First-principles data

In$_4$SbP$_3$ (#215) ((001) biaxial strain, ε$_∥$ = +2.4%, ε$_⊥$ = 0) was studied in PBEsol, where its theoretical band gap equals 0.00 eV. WRuO$_5$ (#107) was studied in PBEsol, where its formation energy equals -1.40 eV/atom. Within PBE+D3(BJ), ReMo$_3$S$_5$Se$_3$ (#6) (+2% strain along the [010] axis, no transverse cell relaxation) is found to have a mean distance to the nearest neighbour of 2.423 Å, a shortest distance from Re to its first shell of neighbours of 2.366 Å and a longest distance from Re to its first shell of neighbours of 2.506 Å. RhAl3 (R-3m) was studied in PET-OMat-S (machine-learned potential), where its bulk modulus equals 104 GPa. In$_2$PAs (#115) was studied in GFN1-xTB (tight binding), where its elastic constant C44 equals 21.93 GPa, its Poisson's ratio (Hill average) equals 0.370, its Vickers hardness (empirical estimate) equals 2.591 GPa, its longitudinal speed of sound in a polycrystal equals 4.033 km/s, its transverse speed of sound in a polycrystal equals 1.833 km/s and its elastic Debye temperature equals 204.4 K. Within SevenNet-l3i5 (machine-learned potential), ZnCo2Ge (Fm-3m) is found to have a formation energy of -0.17 eV/atom. HfLa$_2$N$_2$S$_2$ (#187) was studied in r2SCAN, where its volume equals 20.2 Å³/atom. ZrHfN$_2$ (#59) was studied in PBEsol, where its density of states within about 0.4 eV of the Fermi level equals 0.252 states/eV per atom and its energy relative to the P-6m2 order equals -1.033 meV/atom. Within PET-OMat-S (machine-learned potential), GaScN$_2$ (#166) (remark: without LO-TO splitting) is found to have a highest zone-center phonon frequency of 616 cm-1. Ti$_2$GaCuO$_6$ (#146) (uniaxial strain ∥ [1$\bar{1}$00]: +0.8%) was studied in SevenNet-0 (machine-learned potential), where its energy relative to the unstrained cell equals 0.372 meV/atom and its uniaxial stress, positive in tension equals 1.406 GPa. TiHfSiGe (#51) was studied in MACE-MPA-0 (machine-learned potential) (remark: doubtful), where its shear modulus (Hill average) equals 39.53 GPa, its Young's modulus (Hill average) equals 107.5 GPa, its Poisson's ratio (Hill average) equals 0.359, its longitudinal speed of sound in a polycrystal equals 4.731 km/s, its transverse speed of sound in a polycrystal equals 2.216 km/s and its elastic Debye temperature equals 289.6 K. Within PBE, Ag4Bi (Ccce) is found to have a density of 9.657 g/cm³, a mean distance to the nearest neighbour of 2.878 Å, a lattice constant a of 5.709 Å, a lattice constant b of 15.39 Å, a lattice constant c of 5.013 Å and a mean distance from the Bi site to its 4 nearest neighbours of 2.987 Å. Within SevenNet-0 (machine-learned potential), Sn$_4$RuMn (#97) is found to have a bulk modulus of 72 GPa. An ultrathin sheet of InScTe$_3$ was studied in PBE (remark: doubtful), where its ionization energy equals 4.26 eV. Within MACE-MPA-0 (machine-learned potential), 27R-SiC (R3m) (-2.4% biaxial strain in the (0001) plane) is found to have an energy relative to the unstrained cell of 22.46 meV/atom and a mean in-plane stress, positive in tension of -14.74 GPa. Within PBE, tetragonal BaFe2As2 (I4/mmm) (remark: doubtful) is found to have a volume of 20.0 Å³/atom. As measured, it has a volume of 20.43 Å³/atom (293 K, diffraction). Within PBEsol, TaVS5 (I4mm) is found to have a volume of 30.9 Å³/atom. PtCu (#123) (sheared by +2.25% between the [100] and [001] axes) was studied in SevenNet-l3i5 (machine-learned potential), where its energy relative to the unstrained cell equals 2.267 meV/atom and its shear stress equals 2.336 GPa. Within LDA, CdHgZnS3 (Imm2) is found to have a hole mass (harmonic mean over directions) of 0.188 m_e. rutile titanium(IV) oxide ((100) biaxial strain, ε = -2.4%) was studied in PBEsol, where its volume equals 10.2 Å³/atom. In the lab, unstrained TiO2 (P42/mnm) shows a volume of 10.41 Å³/atom (diffraction). lithium aluminum diselenide (#160) was studied in PET-OMat-S (machine-learned potential) (remark: without LO-TO splitting), where its highest zone-center phonon frequency equals 455 cm-1. Within SCAN, Sn2CO6 (C222) (remark: doubtful: it includes the strain energy of another functional's geometry) is found to have a formation energy of -1.17 eV/atom. Within PET-OMAD-S (machine-learned potential), Zn$_2$Mg$_2$STe$_3$ (#6) ((001) biaxial strain, ε = -0.8%) is found to have an energy relative to the unstrained cell of 0.863 meV/atom and a mean in-plane stress, positive in tension of -0.637 GPa. Al$_2$AsSb (#156) (at the lattice parameters of Ga$_2$AsSb) was studied in PBE, where its theoretical smallest direct gap equals 0.373 eV. Within GFN1-xTB (tight binding), beta-trisilicon tetranitride (at 10 GPa) is found to have a theoretical band gap of 5.14 eV. Experiment gives Si3N4 (amorphous) at ambient pressure a band gap of 5.0 eV (approximate value). Ni2P2S3Se3 (R3) was studied in r2SCAN+rVV10, where its mean electron effective mass equals 1.39 m_e. Within PBEsol, Ge$_5$Si (#44) (uniaxial strain ∥ [100]: -1%) is found to have a longest distance from Si to its first shell of neighbours of 2.410 Å and a mean transverse strain of 0.204 %. Within PET-MAD-S 1.6 (machine-learned potential), zinc telluride (#181) is found to have a formation energy of -0.43 eV/atom. In the lab, ZnTe (zincblende, F-43m) shows a formation enthalpy of -120.5 kJ/mol (298 K). Within LAK, AlLuLa$_2$O$_6$ (#12) (uniaxial strain ∥ [010]: -3.6%) (remark: doubtful) is found to have a hole mass (harmonic mean over directions) of 1.286 m_e. Within LAK, PtNi3 (Cmmm) (remark: doubtful: it includes the strain energy of another functional's geometry) is found to have a formation energy of -0.10 eV/atom. Al$_4$CuNi (#65) was studied in r2SCAN, where its density of states within about 0.2 eV of the Fermi level equals 0.331 states/eV per atom. Within PBE, Ca$_4$PSbO (#107) is found to have a volume of 24.3 Å³/atom.